Calculated properties

1. RuP, (100)-oriented film, about 8 Å thick, with Sb for the outermost P: GGA-PBEsol mean distance to the nearest neighbour 2.378 Å, height between the outermost atoms 8.535 Å, distance from a replaced site to the nearest atom of the rest of the film 2.647 Å
2. AlBr3 [C2/m], sheet, 2 layers: PBE+D3(BJ) ionization potential 6.95 eV
3. ordered W0.5Mo0.5O3 [P4mm], neutral missing O atom (next to 1 Mo), 32-atom cell: SCAN (remark: doubtful) net spin moment of the cell 0.444 μB, largest spin moment on one atom 0.186 μB
4. CoAuSb4 [P2/m], (110) surface, 12.7 Å film: GGA-PBE density of states within about 0.2 eV of the Fermi level 0.376 states/eV per atom
5. AuAlV2O7 [C2], Mo-for-vanadium substitution, 1 in 6: revPBE net spin moment of the cell 1 μB, largest spin moment on one atom 0.259 μB
6. ε-InSe [P-6m2], two-dimensional (2D) nanosheet, 3 layers: PBE+D3(BJ) electron effective mass 0.14 m_e
7. ordered Sn0.1Si0.4Ge0.5 [Cm], neutral missing Si atom (site 2 of 4), 30-atom cell: GGA-PBEsol density of states within about 0.4 eV of the Fermi level 0.209 states/eV per atom
8. MgAg2Al [Fm-3m]: EAM (force field) volume 18.6 Å³/atom
9. ordered Hf0.5Zr0.5C [R-3m], (11-20) surface, 8.3 Å film: GGA-PBE work function 3.62 eV
10. CuPt-ordered GaAlAs2 [R3m]: GGA-PBE calculated smallest direct gap 0.839 eV
11. beta-Ag2Te [P21/c]: r²SCAN+D3(BJ) calculated band gap 0.00 eV [measured: band gap = 0.06 eV]
12. PtSTe [Cm], As substituting for Te (site 2 of 3), 1 in 12: r²SCAN (remark: doubtful: it includes the strain energy of another functional's geometry) substitution energy -0.05 eV
13. ordered BiBr0.5I2.5 [Cm]: PET-OMAD-S+D3(BJ) (machine-learned potential) formation energy -0.85 eV/atom
14. InGaN2 [R3m], (11-20) surface, 5.1 Å film: GGA-PBE surface energy 1.34 J/m2
15. PtNi3Si4 [Amm2], neutral O at an interstitial site, 32-atom cell: r²SCAN density of states within about 0.4 eV of the Fermi level 0.261 states/eV per atom
16. SnGe3Se2S2 [Pm]: rev-vdW-DF2 mean distance from S to its 3 nearest neighbours 2.537 Å
17. BiSbSeTe2 [C2/m], two-dimensional (2D) nanosheet, 2 layers: PBE+D3(BJ) electron affinity 4.43 eV
18. Zn4HfSnO8 [F-43m]: MACE-MPA-0 (machine-learned potential) volume 12.0 Å³/atom
19. CsI3 [Pnma]: r²SCAN+rVV10 calculated band gap 2.05 eV [measured: band gap = 1.79 eV (single crystal)]
20. LiCu2F5 [Cmcm], (001) surface, 4.9 Å film: HSE magnetic moment 0.25 μB/atom
21. β-GaSe [P63/mmc], sheet, 3 layers: PET-OMat-S+D3(BJ) (machine-learned potential) cleavage energy 0.30 J/m2
22. FeNi6In [P4/mmm]: GGA-PBEsol density of states within about 0.4 eV of the Fermi level 0.839 states/eV per atom, spin polarisation near the Fermi level -34.26 %, largest spin moment on one atom 2.764 μB
23. Zn2HgSeTe2 [P3m1], Ga-for-Zn substitution (next to 3 Se and 1 Te), 1 in 8: GGA-PBE (remark: doubtful: the moment doesn't fit the electron count, so bands are partly filled on this k-mesh) net spin moment of the cell 0.555 μB, largest spin moment on one atom 0.108 μB
24. orthorhombic MgSiN2 [Pna21], (010) surface, 6.5 Å film: PET-OMat-S+D3(BJ) (machine-learned potential) surface energy 2.41 J/m2
25. YScInN3 [I4mm], C-for-N substitution (next to 4 In, 1 Sc and 1 Y), 1 in 15: r²SCAN substitution energy 3.31 eV
26. ZrSnS4 [Imma]: r²SCAN volume 23.9 Å³/atom
27. MgO [F-43m], (110) surface, 9.8 Å film: r²SCAN+D4 calculated band gap 3.43 eV [measured: bulk MgO (phase not stated): band gap = 7.8 eV (bulk value, approximate)]
28. PtPdSi2 [P21/m]: PET-OMat-S (machine-learned potential) formation energy -0.61 eV/atom
29. AgAlSSe [Cc], (010) surface, 12.2 Å film: r²SCAN electron affinity 3.88 eV
30. Mg5ZnO6 [P31m]: rigid-ion Morse (force field) volume 12.0 Å³/atom
31. Ga2O3 [R-3], (11-20) surface, 5.1 Å film: RPBE electron affinity 4.77 eV [measured: Ga2O3 (β): electron affinity = 4 eV (bulk)]
32. hexagonal-diamond Ge [P63/mmc], (0001) surface, 13.2 Å film, hydrogen-capped: SevenNet-0 (machine-learned potential) surface energy relative to the bulk and H2 molecules 0.052 J/m²